Simulation summary

Task: estimate the BEEF-vdW result for InZrHf [No. 129].
Answer: volume per atom 23.5 A^3/atom

Q: What does r²SCAN+D3(BJ)-ATM give for layered perovskite VSr2O4 (+1.6% biaxial strain in the (100) plane)?
A: The volume per atom is 13.3 A^3/atom.
As measured, unstrained VSr2O4 (I4/mmm) has a volume of 13.22 Å³/atom (diffraction).

Q: What does r²SCAN+rVV10 give for MnScAsO [No. 129] (+0.5% biaxial strain in the (001) plane)?
A: The volume per atom is 15.0 A^3/atom.

Task: estimate the r²SCAN result for Al2CaAs2 [No. 166].
Answer: volume per atom 23.3 A^3/atom

Task: estimate the GGA-PBEsol result for CdRh2Pt [No. 65].
Answer: volume per atom 15.0 A^3/atom

Q: What does r²SCAN give for CsMnSe2 [I-4m2]?
A: The volume per atom is 30.6 A^3/atom.

Task: estimate the BEEF-vdW result for AuAsS2 [No. 6].
Answer: volume per atom 27.4 A^3/atom

Q: What does r²SCAN+D3(BJ)-ATM give for Mg2CdZnSe4 [Pmm2]?
A: The volume per atom is 25.6 A^3/atom.

Q: What does PET-OMAD-S (machine-learned potential) give for CuYSn [P63mc]?
A: The volume per atom is 20.8 A^3/atom.

Task: estimate the optB88-vdW result for CdSe [No. 136].
Answer: volume per atom 31.2 A^3/atom
Experiment gives CdSe (P63mc) a volume of 28.05 Å³/atom (diffraction).

Q: What does GGA-PBEsol give for CaO2 [No. 63]?
A: The volume per atom is 13.9 A^3/atom.

Task: estimate the BEEF-vdW result for Mg5SSe4 [No. 139].
Answer: volume per atom 20.5 A^3/atom

Q: What does HSEsol give for ZnCaGe [No. 63]?
A: The volume per atom is 21.3 A^3/atom.

Q: What does vdW-DF3-opt1 give for GaAl2B2P5 [No. 8] (+3% uniaxial strain along [010])?
A: The volume per atom is 16.9 A^3/atom.

Q: What does r²SCAN+D3(BJ)-ATM give for CdB2O4 [No. 66]?
A: The volume per atom is 9.3 A^3/atom.

Task: estimate the GGA-PBEsol result for BiCaBaPO6 [No. 146].
Answer: volume per atom 12.8 A^3/atom

Task: estimate the mBEEF result for Sn2Os3Nb2 [No. 160].
Answer: volume per atom 17.4 A^3/atom

Task: estimate the r²SCAN result for PtFe2Mn [No. 139] (remark: not the ground state).
Answer: volume per atom 13.6 A^3/atom

Task: estimate the r²SCAN+rVV10 result for Y6N3S2O [No. 12].
Answer: volume per atom 16.5 A^3/atom

Q: What does MS2 give for Al3BN2P2 [No. 115] (at 4 GPa)?
A: The volume per atom is 12.5 A^3/atom.

Q: What does rigid-ion Morse (force field) give for reidite (ZrSiO4)?
A: The volume per atom is 9.9 A^3/atom.
In the lab, it shows a volume of 9.81 Å³/atom (diffraction).

Task: estimate the r²SCAN result for In3BN2As2 [No. 8].
Answer: volume per atom 18.1 A^3/atom

Q: What does r²SCAN give for NiIrSb [No. 129]?
A: The volume per atom is 15.5 A^3/atom.

Task: estimate the HSE result for hcp Al [No. 194].
Answer: volume per atom 16.5 A^3/atom
Experiment gives Al (Fm-3m) a volume of 16.41 Å³/atom (diffraction).